DFT results

With SCAN, we obtain for La2TiRuO6 [P4/mmm, tetragonal] a calculated band gap of 0.00 eV. Calculations on zincblende SnC [F-43m, cubic] with r2SCANh yield a calculated band gap of 1.58 eV. Calculations on HfGeO4 [R-3m] with GW (G0W0 from PBE) yield a calculated band gap of 2.75 eV. Calculations on ordered Ge0.25Si0.75O2 [Immm, orthorhombic] with r2SCAN0 yield a calculated band gap of 7.26 eV. With r2SCAN, we obtain for In3Ga2N4As [R3m, rhombohedral] a calculated band gap of 0.00 eV. Calculations on GeSi5 [Imm2, orthorhombic] (+3% strain applied along the [001] axis) with GW (G0W0 from PBE) yield a calculated band gap of 0.85 eV. With LDA (VWN), we obtain for an atomically thin sheet of ZnTe a calculated band gap of 0.79 eV. With LDA, we obtain for LiNi3Cu3Sn [Amm2, orthorhombic] (-1.6% biaxial strain parallel to (100)) a calculated band gap of 0.00 eV. With LDA (VWN), we obtain for ordered Sn0.25Si0.75 [P-4m2, tetragonal] (strained +1.8% in shear between [100] and [001]) (remark: doubtful: the gap is so narrow that the bands may be crossed or inverted) a calculated band gap of 0.09 eV. Calculations on HfSiO4 [F-43m, cubic] with PBEsol0 yield a calculated band gap of 7.11 eV. In the lab, HfSiO4 (amorphous) shows a band gap of 6.0 eV. Calculations on CaCd2As2 [P-3m1, trigonal] (under biaxial strain of +3% in the (0001) plane, other dimensions fixed) with PBE yield a calculated band gap of 0.00 eV. Calculations on Cd4HfSnO8 [P2/m, monoclinic] (at a pressure of 7.5 GPa) with HSE06@PBE yield a calculated band gap of 2.57 eV. With WC, we obtain for PtCuAl2 [P4mm] a calculated band gap of 0.00 eV. Calculations on ordered AlP0.8As0.2 [I-4, tetragonal] (under biaxial strain of -3% in the (001) plane, other dimensions fixed) with PBEsol yield a calculated band gap of 1.18 eV. Calculations on In2PO5 [P-1, triclinic] with HSE06@PBE yield a calculated band gap of 3.26 eV. Calculations on ordered LiTa0.5Nb0.5O3 [Amm2, orthorhombic] with HSE06@PBE yield a calculated band gap of 5.44 eV. Calculations on ordered In0.8Al0.2P0.4Sb0.6 [R3m, rhombohedral] (+1.5% biaxial strain parallel to (0001)) with LDA yield a calculated band gap of 0.00 eV. Calculations on V2GeO4F2 [Pnma, orthorhombic] (under biaxial strain of +2% in the (100) plane, other dimensions fixed) with HSE06 yield a calculated band gap of 3.09 eV. With mBJ, we obtain for ordered In0.25Ga0.25Al0.5N [I-42m, tetragonal] a calculated band gap of 2.78 eV. Calculations on an atomically thin sheet of TlI with PBEsol yield a calculated band gap of 2.53 eV. Calculations on Mg5In [P-62m, hexagonal] (+0.8% biaxial strain parallel to (0001)) with PBE yield a calculated band gap of 0.00 eV. With GFN1-xTB (tight binding), we obtain for 19H-SiC [P3m1] a calculated band gap of 2.31 eV. Experimentally, SiC (3C) has a band gap of 2.3 eV (indirect; same value listed for 0 K and room temperature). With MS2, we obtain for alpha-CsCl [Pm-3m, cubic] a calculated band gap of 5.86 eV. In experiments on it, the band gap is 8.3 eV (CsCl type, mostly low-temperature values). With PBE, we obtain for rutile GeO2 a calculated band gap of 1.14 eV. In experiments on it, the band gap is 4.68 eV (rutile, 10 K, optical absorption).